Calculated properties

Calculations on a neutral Tl vacancy in a sheet of Tl2O (36-atom cell) with HSE06 hybrid DFT (remark: doubtful) yield a work function Φ of 5.04 eV.
With DFT (PBE), we obtain for a (11-20)-oriented film of calcium aluminum silicide (CaAlSi) (slab thickness of about 10 Å, indexed in the ordered cell, Ca atoms nearest the surface replaced with Mg) a work function Φ of 4.47 eV.
With r2SCAN meta-GGA, we obtain for a (001) slab of bcc Fe (5.7 Å thick film) a work function Φ of 3.76 eV. When it is measured, the work function is 4.67 eV ((001) face).
Calculations on a freestanding sheet of Cd2PCl (P3m1) (3 layers thick) with PBE+D3(BJ) (remark: doubtful) yield a work function Φ of 4.58 eV.
Calculations on a (010) slab of Nb3CN2 (Immm) (8.8 Å thick film) with DFT (PBEsol) yield a work function Φ of 3.39 eV.
Calculations on a (100) slab of titanium silicide (TiSi) (Cmmm) (9.0 Å thick film) with DFT (PBE) yield a work function Φ of 3.87 eV.
Calculations on a sheet of ZrBr (R-3m) (1 layer) with PBE+D3(BJ) (remark: doubtful) yield a work function Φ of 3.45 eV.
Calculations on a (100) slab of intermetallic Mn2Cu3 (C2/m) (3.7 Å thick film) with DFT (PBEsol) yield a work function Φ of 4.15 eV.
Calculations on the (11-20) surface of SnSi4C3Ge2 (R3m) (5.3 Å film) with DFT (PBEsol) yield a work function Φ of 4.52 eV.
Calculations on a (010) slab of hafnium titanium silicide (HfTiSi2) (Pmc21) (5.1 Å thick film) with DFT (PBEsol) yield a work function Φ of 4.18 eV.
With DFT (PBEsol), we obtain for a (110) slab of ruthenium iridium silicide (RuIrSi2) (P4/mmm) (14.8 Å thick film) a work function Φ of 4.90 eV.
With DFT (PBEsol), we obtain for a (100) slab of hafnium cobalt nickel silicide (HfCoNiSi2) (P4/nmm) (7.4 Å thick film) a work function Φ of 4.66 eV.